Calculated properties

NiRhSn2 (P-3m1) was studied in DFT (r2SCAN), where its bulk modulus equals 134 GPa.
Within DFT (r2SCAN), Ti2Rh9Ir (P4/mmm) is found to have a bulk modulus of 268 GPa.
Cr3Ir5 (Amm2) was studied in DFT (r2SCAN), where its bulk modulus equals 261 GPa.
Ti3AuO (Pm-3m) was studied in DFT (r2SCAN), where its bulk modulus equals 179 GPa.
Within DFT (r2SCAN), Y2PtSn2 (C2/m) is found to have a bulk modulus of 90 GPa.
inverse perovskite Sr3GeO (Pnma) was studied in r2SCAN+rVV10, where its bulk modulus equals 51 GPa.
Within r2SCAN+rVV10, ordered MgTe0.75S0.25 (Pmm2) is found to have a bulk modulus of 43 GPa.
CdBe4Te5 (I-4m2) was studied in r2SCAN+rVV10, where its bulk modulus equals 57 GPa.
Within DFT (r2SCAN), NbFeGa (P-62m) is found to have a bulk modulus of 147 GPa.
NdBi2O4I (P4/mmm) was studied in DFT (r2SCAN), where its bulk modulus equals 69 GPa.
sodium iron arsenide (P4/nmm) was studied in DFT (r2SCAN), where its bulk modulus equals 47 GPa. In experiments on it, the bulk modulus is 52.3 GPa (powder, synchrotron X-ray diffraction below 2.1 GPa).
Within DFT (r2SCAN), MnRh6Zn5 (Cmmm) is found to have a bulk modulus of 192 GPa.
Sc2HfCo3 (P4/mmm) was studied in DFT (r2SCAN), where its bulk modulus equals 118 GPa.
Sr3Ag2Sn (Cmmm) was studied in DFT (r2SCAN), where its bulk modulus equals 33 GPa.
Within DFT (r2SCAN), SrAg2Al2 (P4/nmm) is found to have a bulk modulus of 63 GPa.
Cu4ScSe4 (I-42m) was studied in DFT (r2SCAN), where its bulk modulus equals 68 GPa.